Simulation summary

Within PBEsol, orthorhombic Ce2N2Cl5 (Cmmm) is found to have a DOS within ~0.2 eV of EF of 1.097 states/eV per atom.

tetragonal Hf2IrSi2 (P4/mbm) (applied [100]–[001] shear of +1.5%) was studied in LDA, where its DOS within ~0.2 eV of EF equals 0.423 states/eV per atom.

Within AM05, Hf6NiGa2 (P-62m) is found to have a DOS within ~0.2 eV of EF of 1.023 states/eV per atom.

Within HSE06, tetragonal Hf2AuAl (I4/mmm) is found to have a DOS within ~0.2 eV of EF of 0.656 states/eV per atom and a Fermi-surface average of vF of 5.485 10⁵ m/s.

Within SOGGA, SrCd5P4 (P-3m1) is found to have a DOS within ~0.2 eV of EF of 0.091 states/eV per atom.

ZrSi2 (Cmcm) (-1% biaxial strain in the (010) plane) was studied in MVS, where its DOS within ~0.2 eV of EF equals 0.227 states/eV per atom.

BaCoGa6 (P4/mmm) was studied in LDA, where its DOS within ~0.2 eV of EF equals 0.451 states/eV per atom.

Within HSEsol, YPd5Se (P4/mmm) is found to have a DOS within ~0.2 eV of EF of 0.355 states/eV per atom.

Within mBEEF, cubic InTe (indium(II) telluride) (Pm-3m) (under an applied pressure of 6 GPa) is found to have a DOS within ~0.2 eV of EF of 0.574 states/eV per atom and a Fermi-surface average of vF of 8.801 10⁵ m/s.

Within HSE06, Ce3Ni2B2N3 (I4/mmm) (-1% biaxial strain in the (001) plane) is found to have a DOS within ~0.2 eV of EF of 0.533 states/eV per atom.

monoclinic AuAl (P21/m) ([001] axis strained uniaxially by +1.5%) was studied in HISS, where its DOS within ~0.2 eV of EF equals 0.181 states/eV per atom.

Within PBEsol, tetragonal Fe6SnSi (P4/mmm) ([110] axis strained uniaxially by +1.2%) is found to have a DOS within ~0.2 eV of EF of 0.802 states/eV per atom, a spin polarization near EF of -24.56 %, a maximum spin magnetic moment on a single atom of 2.607 Bohr magnetons, a ΔE vs. the undeformed cell of 0.617 meV per atom and a σ_uniaxial (tensile > 0) of 1.087 GPa.

trigonal Ti3S4Te2 (P-3m1) ((0001) biaxial strain, ε∥ = -2.25%, ε⊥ = 0) was studied in HSE06+D3(BJ), where its DOS within ~0.2 eV of EF equals 0.237 states/eV per atom.

Within r²SCAN, monoclinic Pd5Au4 (C2/m) is found to have a DOS within ~0.2 eV of EF of 0.944 states/eV per atom.

hexagonal MnCo3 (P63/mmc) (under biaxial strain of -2% in the (0001) plane) was studied in r2SCAN-L, where its DOS within ~0.2 eV of EF equals 1.272 states/eV per atom, its spin polarization near EF equals 59.81 % and its maximum spin magnetic moment on a single atom equals 1.626 Bohr magnetons. Experimentally, unstrained Co0.75Mn0.25 (alloy, Fm-3m) has an ordered moment of 0.6 μB (for Co, average moment).

rhombohedral Au2TaSe (R-3m) was studied in r²SCAN, where its DOS within ~0.2 eV of EF equals 0.481 states/eV per atom and its Fermi-surface average of vF equals 4.212 10⁵ m/s.

tetragonal CeRu2As2 (I4/mmm) (under biaxial strain of +1% in the (001) plane) was studied in LDA, where its DOS within ~0.2 eV of EF equals 1.482 states/eV per atom, its spin polarization near EF equals 41.26 % and its maximum spin magnetic moment on a single atom equals 0.390 Bohr magnetons.

tetragonal Ni5Ag4 (I4/mmm) was studied in PBEsol, where its DOS within ~0.2 eV of EF equals 1.340 states/eV per atom, its spin polarization near EF equals -65.50 % and its maximum spin magnetic moment on a single atom equals 0.392 Bohr magnetons.

Within TM, Mn3Cu2Cd3 (Immm) is found to have a DOS within ~0.2 eV of EF of 0.574 states/eV per atom, a spin polarization near EF of -46.65 % and a maximum spin magnetic moment on a single atom of 3.793 Bohr magnetons.

Within PBEsol, MAX-phase Mo2GaC ([11-20] axis strained uniaxially by +1.5%) is found to have a DOS within ~0.2 eV of EF of 0.571 states/eV per atom, a ΔE vs. the undeformed cell of 1.607 meV per atom and a σ_uniaxial (tensile > 0) of 2.941 GPa.

Within rev-vdW-DF2, PdAgBr6 (C2/m) (+1.5% biaxial strain in the (001) plane) is found to have a DOS within ~0.2 eV of EF of 0.357 states/eV per atom.

Within LDA, trigonal BaPbAu2As2 (P-3m1) (at the lattice parameters of BaCaAu2As2) is found to have a DOS within ~0.2 eV of EF of 0.142 states/eV per atom.

Within PBEsol, Ni3Cd (I4/mmm) is found to have a DOS within ~0.2 eV of EF of 1.339 states/eV per atom, a Fermi-surface average of vF of 1.808 10⁵ m/s, a spin polarization near EF of -56.19 %, a Voigt–Reuss–Hill shear modulus of 51.52 GPa, a VRH-averaged elastic modulus E of 140.6 GPa and a second-order elastic constant C11 of 202.4 GPa.

rock-salt cadmium(II) telluride (under biaxial strain of +0.75% in the (110) plane) was studied in LDA, where its DOS within ~0.2 eV of EF equals 0.513 states/eV per atom and its Fermi-surface average of vF equals 5.630 10⁵ m/s.